crystal, space group, system, measured, method, calculated electronic band gap [eV]
Au2In5Sn3, P1, -, -, GGA-PBEsol, 0.00
Rb2LiIrI2Br4, C2/m, -, -, HSE06 hybrid DFT, 2.92
lithium niobate, P4mm, -, "LiNbO3 (R3c): optical gap = 3.68 eV (direct, stoichiometric composition)", HSE06 hybrid DFT, 3.44
NbW, Cmmm, under an applied pressure of 2.5 GPa, -, r2SCAN meta-GGA, 0.00
Sc4In2GaN7, R3m, -, -, HISS, 2.70
TiAg5, P-62m, same cell size and shape as ScAg5, -, GGA-PBEsol, 0.00
KAg2PSe4, I-42m, same cell size and shape as KAg2PS4, -, HSE06 hybrid DFT, 1.87
CuAlTe2, I-42d, -, band gap = 2.06 eV, HSE06 hybrid DFT, 2.18